DFT results

CrP (P6_3/mmc, No. 194) (on the lattice of CrAs) was studied in PBE, where its net moment equals 1.27 μB per atom.

Within rev-vdW-DF2, Ge2SbAlTe5 (P3m1, No. 156) (+1% biaxial strain in the (0001) plane) is found to have a calculated band gap of 0.00 eV.

Experimentally, Zn0.8Mg0.2O (alloy, wurtzite, P63mc) has an optical gap of 3.75 eV (film, 300 K, nominal composition, Mg fraction 0.1725 by EDX, Tauc plot of absorption). MgZn4O5 (P3m1) (+3% uniaxial strain along [1-100], other dimensions held) was studied in PBEsol, where its calculated band gap equals 0.82 eV.

Within PBE, NbW2Mo2 (Cm) (+2.4% biaxial strain in the (001) plane) is found to have a density of states within about 0.2 eV of the Fermi level of 0.478 states/eV per atom, an energy relative to the unstrained cell of 22.67 meV/atom and a mean in-plane stress, positive in tension of 9.334 GPa.

ordered Sn0.5Ge0.5 (P6_3/mmc, No. 194) was studied in PBE+D3(BJ) (remark: doubtful: it includes the strain energy of another functional's geometry), where its energy relative to the I-4m2 structure equals 48.05 meV/atom.

Within r2SCAN+D3(BJ), GaB3N3P (Pmm2, No. 25) is found to have an energy of formation of -0.46 eV per atom.

Nb2Pt3Co3 (P-4m2, No. 115) was studied in PBEsol, where its density of states within about 0.2 eV of the Fermi level equals 0.558 states/eV per atom, its spin polarisation near the Fermi level equals -42.21 % and its largest spin moment on one atom equals 0.507 μB.

Within LDA, ZrTiSe2S2 (P3m1) is found to have a calculated band gap of 0.00 eV.

Ag2Ga (P-62m, No. 189) was studied in LDA, where its energy of formation equals -0.07 eV per atom.

Within PBEsol, delafossite ScCuO2 (R-3m, No. 166) (remark: without LO-TO splitting) is found to have a top optical phonon of 693 cm⁻¹.

ordered Sn0.5Ge0.5O2 (P2_1/c, No. 14) (-0.8% biaxial strain in the (001) plane) was studied in PBEsol, where its energy relative to the unstrained cell equals 1.763 meV/atom and its mean in-plane stress, positive in tension equals -3.607 GPa.

Within AM05, LaBiAl2O6 (R32, No. 155) is found to have a calculated band gap of 2.60 eV.

InGa2AlO6 (Cm, No. 8) (+1.5% shear strain between [001] and [010]) was studied in PBE, where its hole mass (harmonic mean over directions) equals 3.402 m_e, its energy relative to the unstrained cell equals 0.291 meV/atom and its shear stress equals 0.521 GPa.

HfFe6Ga6 (Immm) (-1.5% biaxial strain in the (001) plane) was studied in PET-OMat-S (machine-learned potential), where its energy relative to the unstrained cell equals 5.460 meV/atom and its mean in-plane stress, positive in tension equals -4.413 GPa.

Measurements on HfC (Fm-3m) find a shear modulus of 182 GPa (NaCl type, 298 K, sample density 11.94 g/cm3, not fully dense), a Young's modulus of 424 GPa (rock salt), a C11 of 500 GPa (B1 NaCl, 298 K), a C12 of 114 GPa (B1 NaCl, 298 K) and a C44 of 180 GPa. Within PBEsol, rock salt HfC is found to have a density of states within about 0.2 eV of the Fermi level of 0.144 states/eV per atom, a shear modulus (Hill average) of 192.5 GPa, a Young's modulus (Hill average) of 461.6 GPa, an elastic constant C11 of 554.6 GPa, an elastic constant C12 of 106.3 GPa and an elastic constant C44 of 173.8 GPa.

AgMnMoO4 (Imma) was studied in PBE+U, where its energy of formation equals -1.63 eV per atom.

Within PBE+D3(BJ), SnCdO2 (P4mm) is found to have a volume of 17.0 Å³ per atom.

Within RPBE, ordered Hf0.25Ti0.75Si (P2_1/m, No. 11) (P21/m order with 40% unlike pairs) (remark: doubtful: it includes the strain energy of another functional's geometry) is found to have an energy relative to the Pm order of 3.573 meV/atom.

Within PBE, SrBaRhO4 (I4mm, No. 107) (-1.2% biaxial strain in the (001) plane) (remark: doubtful) is found to have a density of states within about 0.2 eV of the Fermi level of 0.468 states/eV per atom, a spin polarisation near the Fermi level of -33.18 % and a largest spin moment on one atom of 0.546 μB.

VNbN2 (P4/mmm, No. 123) was studied in PBE, where its density of states within about 0.2 eV of the Fermi level equals 0.719 states/eV per atom, its mean Fermi velocity equals 4.478 10⁵ m/s, its spin polarisation near the Fermi level equals 28.40 % and its largest spin moment on one atom equals 0.873 μB.

CdAl4O7 (C2/c, No. 15) (+1.2% uniaxial strain along [100]) was studied in PET-OMAD-S (machine-learned potential), where its volume equals 12.3 Å³ per atom.

Within SCAN, HfSiC2 (P3m1, No. 156) is found to have a volume of 13.0 Å³ per atom.

LuYSc2O6 (P4/mmm) was studied in PW91 (remark: doubtful), where its hole mass (harmonic mean over directions) equals 0.650 m_e.

Within SevenNet-0 (machine-learned potential), Ca2RuO4 (Cmce, No. 64) (-0.75% uniaxial strain along [010]) is found to have an energy relative to the unstrained cell of 0.170 meV/atom and a uniaxial stress, positive in tension of -0.570 GPa.